Simulation summary

GLLB-SC gives cooperite (platinum(II) sulfide) (+1.5% uniaxial strain along [001]) a calculated smallest direct gap of 1.053 eV. Measurements on unstrained PtS (P42/mmc) find an optical gap of 0.8 eV (298 K).
revPBE gives zinc-blende aluminum arsenide (#216) (-1.6% uniaxial strain along [001]) a calculated smallest direct gap of 1.708 eV. In experiments on unstrained AlAs (F-43m), the smallest direct gap is 3.02 eV (at room temperature).
PBEsol+SOC predicts that antifluorite Na2Se (Fm-3m) (at 3 GPa) has a calculated smallest direct gap of 2.171 eV.
SCAN gives GeSi3 (Fmm2) (+1% uniaxial strain along [100]) a calculated smallest direct gap of 0.397 eV.